Calculated properties

Crystal, Symmetry, experimental value, Theory, Remark, E_form [eV atom⁻¹]
CoVO2F2, Ama2, -, PBE+U, -, -2.4
TaV2N3, I4/mmm, -, PET-OMat-S (machine-learned potential), -, -1.0
In4P2AsSb, Pmm2, -, GGA-PBEsol, doubtful: it includes the strain energy of another functional's geometry, -0.1
La4V6O19, C2, -, PBE+U, -, -3.0
CuGaSeTe, P3m1, -, GGA-PBEsol, -, -0.3
beta-MgSO4, -, "formation enthalpy -1290 kJ/mol (powder, 298.15 K, HCl solution calorimetry by Ko and Daut)", MACE-MPA-0 (machine-learned potential), -, -2.1
Pb3S2Se, I4/mmm, -, SevenNet-l3i5 (machine-learned potential), -, -0.5
Ge3As4, I-43d, -, GGA-PBEsol, doubtful, 0.2